DFT results

Zr2Nb2CN3 in R3m; r2SCAN+D3(BJ)-ATM; atomic volume: 11.5 Å³/atom
U2SbN2 in P-3m1; MACE-MPA-0 (machine-learned potential); atomic volume: 18.7 Å³/atom [measured: U2SbN2 (I4/mmm): volume 18.67 Å³/atom (diffraction)]